crystal & space group & case & method & remark & result & measured \\
\hline
antiferrodistortive TiSrO3 & - & - & DFT-r2SCAN & - & calculated largest energy gap near the Fermi level 2.307 eV; calculated energy of the lowest unoccupied state relative to the highest occupied state 2.307 eV & band gap = 3.26 eV (perovskite, single crystal, 3 K, optical absorption) \\
MgTiO3 & - & As substituting for O in a sheet, 1 in 18 & WC & - & calculated largest energy gap near the Fermi level 0.812 eV; calculated energy of the lowest unoccupied state relative to the highest occupied state 0.812 eV & - \\
CrSr2O4Cl & Pbcm & - & DFT-HSE06 & doubtful & calculated largest energy gap near the Fermi level 2.373 eV & - \\
Ga3InO6 & Cm & - & HSE06@PBE & - & calculated largest energy gap near the Fermi level 2.880 eV; calculated energy of the lowest unoccupied state relative to the highest occupied state 2.880 eV & (In0.25Ga0.75)2O3 (alloy): band gap = 4.55 eV (PLD film) \\
SnCdF6 & R-3 & (0001) biaxial strain, ε∥ = +1.2% & revPBE & - & calculated largest energy gap near the Fermi level 4.142 eV; calculated energy of the lowest unoccupied state relative to the highest occupied state 4.142 eV & - \\
MgZnO2 & P3m1 & - & HSE06@PBE & - & calculated largest energy gap near the Fermi level 3.228 eV; calculated energy of the lowest unoccupied state relative to the highest occupied state 3.228 eV & Mg0.5Zn0.5O (alloy): band gap = 4.5 eV (film, metastable solid solution) \\
AlGaN2 & P3m1 & - & DFT-PBE & - & calculated largest energy gap near the Fermi level 2.557 eV; calculated energy of the lowest unoccupied state relative to the highest occupied state 2.557 eV & - \\
Sn3N4 & P31c & Ga substituting for Sn (site 1 of 2), 1 in 12 & DFT-HSE06 & doubtful & calculated largest energy gap near the Fermi level 1.026 eV; net spin magnetization integrated over the cell 1 Bohr magnetons & undoped Sn3N4 (Fd-3m): band gap = 1.6 eV (powder, soft X-ray absorption and emission spectroscopy) \\
Zn4MgS5 & R3m & P(S) center (site 2 of 5), 20% P-doped & SCAN & - & calculated largest energy gap near the Fermi level 1.336 eV; calculated energy of the lowest unoccupied state relative to the highest occupied state 0.000 eV & - \\
GaB4N5 & R3m & C(N) center (site 1 of 5), 6.67% C-doped & DFT-HSE06 & doubtful: the moment doesn't fit the electron count, so bands are partly filled on this k-mesh & calculated largest energy gap near the Fermi level 1.768 eV; calculated energy of the lowest unoccupied state relative to the highest occupied state 0.000 eV; net spin magnetization integrated over the cell 0.556 Bohr magnetons; largest on-site spin moment 0.157 Bohr magnetons & - \\
beta-GaSe & - & - & DFT-HSE06 & - & calculated largest energy gap near the Fermi level 1.914 eV; calculated energy of the lowest unoccupied state relative to the highest occupied state 1.914 eV & band gap = 2.09 eV (hexagonal) \\
GaSc4Al2N7 & I4mm & - & r2SCAN+rVV10 & - & calculated largest energy gap near the Fermi level 0.693 eV; calculated energy of the lowest unoccupied state relative to the highest occupied state 0.693 eV & - \\
AlGa2ScO6 & R3 & - & revPBE & - & calculated largest energy gap near the Fermi level 3.989 eV; calculated energy of the lowest unoccupied state relative to the highest occupied state 3.989 eV & - \\
Zn5MgO6 & Cm & N(O) center (site 5 of 6), 8.33% N-doped & AM05 & doubtful: the moment doesn't fit the electron count, so bands are partly filled on this k-mesh & calculated largest energy gap near the Fermi level 0.975 eV; calculated energy of the lowest unoccupied state relative to the highest occupied state 0.000 eV & - \\
AlPb2TaO6 & Pmm2 & neutral O vacancy (site 4 of 5), 40-atom cell & LAK & - & calculated largest energy gap near the Fermi level 1.356 eV; calculated energy of the lowest unoccupied state relative to the highest occupied state 0.485 eV & - \\
Mg2ZnO3 & I4/mmm & N substituting for O (next to 2 Mg and 4 Zn), 1 in 15 & DFT-PBE & - & calculated largest energy gap near the Fermi level 2.345 eV; calculated energy of the lowest unoccupied state relative to the highest occupied state 0.000 eV & - \\
MoSSe & P63mc & neutral S interstitial, 24-atom cell & PW91 & - & calculated largest energy gap near the Fermi level 0.276 eV; calculated energy of the lowest unoccupied state relative to the highest occupied state 0.276 eV & MoSSe (P3m1): optical gap = 1.78 eV (film, 1 layer, 0 K, photoluminescence of the neutral exciton) \\
pyrochlore NaSbO3 & - & - & HSE06@PBE & - & calculated largest energy gap near the Fermi level 3.113 eV; calculated energy of the lowest unoccupied state relative to the highest occupied state 3.113 eV & NaSbO3 (ilmenite, R-3): band gap = 3.6 eV \\
Ge7Si3 & Cm & - & GFN1-xTB (tight binding) & - & calculated largest energy gap near the Fermi level 0.281 eV; calculated energy of the lowest unoccupied state relative to the highest occupied state 0.281 eV & - \\
Y3BePS4 & P-43m & C(P) center, 1 of 4 replaced & DFT-PBE & - & calculated largest energy gap near the Fermi level 1.277 eV; calculated energy of the lowest unoccupied state relative to the highest occupied state 0.000 eV & - \\
SnSi5C6 & P3m1 & - & HSE06@PBE & - & calculated largest energy gap near the Fermi level 1.791 eV; calculated energy of the lowest unoccupied state relative to the highest occupied state 1.791 eV & - \\
HP3-SiS2 & - & - & PW91 & - & calculated largest energy gap near the Fermi level 3.244 eV; calculated energy of the lowest unoccupied state relative to the highest occupied state 3.244 eV & - \\
MgCd2Zn2S5 & R3m & Te substituting for S (site 2 of 5), 1 in 20 & AM05+U & - & calculated largest energy gap near the Fermi level 1.582 eV; calculated energy of the lowest unoccupied state relative to the highest occupied state 1.582 eV & - \\
Si6GeC5 & P31m & B(C) center (site 1 of 2), 1 of 15 replaced & DFT-PBE & - & calculated largest energy gap near the Fermi level 1.142 eV; calculated energy of the lowest unoccupied state relative to the highest occupied state 0.000 eV & - \\